DFT results

formula	space group	case	theory	remark	result	experimental value
1T-titanium disulfide	-	atomically thin sheet, N = 3 layers	r2SCAN+D3(BJ)	-	average nearest-neighbour interatomic distance 2.417 Å; geometric thickness (center to center of the outermost atoms) 14.25 Å; average spacing between neighboring layers 5.716 Å	-
hexagonal Hf₃N(11-20)	P6₃22, no. 182	film thickness 13.8 Å	r2SCAN meta-GGA	-	average nearest-neighbour interatomic distance 2.194 Å; geometric slab thickness excluding atomic radii 12.61 Å; minimum nearest-neighbour distance 2.062 Å	-
tetragonal NpSbSe	P4/nmm, no. 129	neutral Nᵢ center, periodic cell with 24 atoms	HSE06 hybrid DFT	-	DOS within ~0.4 eV of E_F 0.209 states/eV per atom; spin polarization near E_F 34.93 %; total spin magnetic moment of the cell 29.98 Bohr magnetons; largest atomic spin magnetic moment 3.681 Bohr magnetons	-
Pb6Se5S	P-62m	-	MACE-MPA-0 (machine-learned potential)	-	cell volume per atom 30 Å3/atom	-
monoclinic ZnTa₂Br₂Cl₄	C2/m, no. 12	-	HSE06+D3(BJ)	-	theoretical band gap 0.0 eV	-
tetragonal AlPtCa(100)	P4/nmm, no. 129	film thickness 8.4 Å	HSE06 hybrid DFT	doubtful: it includes the strain energy of another functional's geometry	E_surf 1.0 J/m^2	-
Ca2Ir2GeSi	P4mm	neutral Ir vacancy, 24-atom cell	r2SCAN+SOC	-	DOS within ~0.4 eV of E_F 0.475 states/eV per atom	-
MgY2S3	I4/mmm	(100) surface, 7.6 Å film	HSE06 hybrid DFT	doubtful: it includes the strain energy of another functional's geometry	E_surf 1.1 J/m^2	-
Nb₂Ta₂Hf	-	film with its surfaces parallel to the (0001) planes, ≈10-Å-thick layer with the outermost Ta substituted by Ti, indices in the ordered crystal's lattice basis	LDA+SOC	-	net spin moment 0.0 μ_B/atom	-
orthorhombic ordered Cd₀.₄Hg₀.₆S₀.₆Se₀.₄	Imm2, no. 44	Sb_Se center (site 2 of 2), on 1 of 6 sublattice sites	DFT-LDA	doubtful	total spin magnetic moment of the cell 0.000 Bohr magnetons; largest atomic spin magnetic moment 0.000 Bohr magnetons	-
Pb2Cd2SnSe5	R-3m	(100) surface, 10.7 Å film	mBEEF	doubtful: it includes the strain energy of another functional's geometry	E_surf 0.3 J/m^2	-
HfPdGa2	Pnma	-	DFT (PBEsol)	-	cell volume per atom 16 Å3/atom	-
TiRhPdGa	I-4m2	Pb substituting for Ga, 1 in 8	rMS-RPBEl	-	DOS within ~0.4 eV of E_F 0.557 states/eV per atom	-
monoclinic SnPdSe₄	C2/m, no. 12	Te_Se center (next to 2 Pd and 1 Sn), on 1 of 24 sublattice sites	vdW-DF-cx	doubtful: it includes the strain energy of another functional's geometry	substitution energy E_sub 0.2 eV	-
tetragonal RhIrLaSb₂	P4/nmm, no. 129	-	r2SCAN meta-GGA	-	DOS within ~0.4 eV of E_F 0.599 states/eV per atom	-
cubic Al₃Np	Pm-3m, no. 221	neutral V_Al center, periodic cell with 32 atoms	DFT (PBEsol)	not the ground state	average outward relaxation of the first-neighbor shell around the defect 0.000 Å; maximum displacement of a host atom from its unrelaxed position 0.113 Å	-
cubic Zn₂CuRu(110)	Fm-3m, no. 225	film thickness 6.2 Å	DFT (PBEsol)	-	vacuum work function 4.9 eV	-
monoclinic AlIn₅As₃Sb₃	Pm, no. 6	neutral In_As center (site 1 of 3), periodic cell with 24 atoms	HSE06 hybrid DFT	-	theoretical energy separation between the highest filled and lowest empty states 0.000 eV; largest atomic spin magnetic moment 0.000 Bohr magnetons	-
hexagonal PdCo(11-20)	P-6m2, no. 187	film thickness 6.6 Å	r2SCAN+rVV10	-	net spin moment 1.2 μ_B/atom	-
trigonal YBaP₂O₈	P-3m1, no. 164	Si_P center, on 1 of 6 sublattice sites	r2SCAN meta-GGA	-	substitution energy E_sub 2.1 eV	-
Cs2OsCl6	Fm-3m	(111) surface, 11.7 Å film	HSE06 hybrid DFT	-	net spin moment 0.2 μ_B/atom	-
Cs4Al4AsTe7	P1	far pair	HSE06 hybrid DFT	-	a 10.59 Å; unit-cell edge length b 10.63 Å; unit-cell edge length c 14.04 Å; shortest As–As distance 6.540 Å	-
tetragonal Zn₂WTi₅(100)	I4/mmm, no. 139	film thickness 11.3 Å	BEEF-vdW	-	DOS within ~0.2 eV of E_F 1.482 states/eV per atom	-
hexagonal WV₂B₆	P6/mmm, no. 191	-	DFT (PBEsol)	-	theoretical band gap 0.0 eV	-
orthorhombic Al₃RuNb₈C₄	Imm2, no. 44	-	PET-OMat-S (machine-learned potential)	-	E_f -0.5 eV/atom	-
Sc3Zn7Ga2	C2/m	(100) surface, 8.5 Å film	r2SCAN meta-GGA	-	DOS within ~0.2 eV of E_F 0.587 states/eV per atom	-
Y2TeS	P63/mmc	(11-20) surface, 10.0 Å film	DFT (PBEsol)	-	E_surf 1.1 J/m^2	-
monoclinic Lu₃Y₂LaN₆	C2/m, no. 12	-	PET-MAD-S 1.6 (machine-learned potential)	doubtful: the cell and its end members may not have kept one structure	mixing energy relative to LaY₅N₆ and LaLu₅N₆ in the C2/m structure 7.709 meV atom⁻¹	-
Sn2GeSi2	C2/m	As substituting for Ge, 1 in 6	vdW-DF-cx	-	DOS within ~0.4 eV of E_F 0.288 states/eV per atom	-
monoclinic Zn₂Cd₃MgO₆	Pm, no. 6	Sb_Mg center, on 1 of 4 sublattice sites	r2SCAN meta-GGA	-	substitution energy E_sub 3.7 eV	-
β-indium monoselenide	P6₃/mmc, no. 194	Nb_In center, on 1 of 16 sublattice sites	HSE06+D3(BJ)	-	theoretical largest spacing between adjacent energy levels near the Fermi level 1.125 eV; theoretical energy separation between the highest filled and lowest empty states 1.125 eV; total spin magnetic moment of the cell 2 Bohr magnetons; largest atomic spin magnetic moment 1.321 Bohr magnetons	undoped InSe (P63/mmc): band gap 1.34 eV (single crystal, 17 K, optical absorption edge)
rhombohedral LuYO₃(0001)	R-3, no. 148	film thickness 9.9 Å	HISS	-	E_vac − E_CBM 0.8 eV	-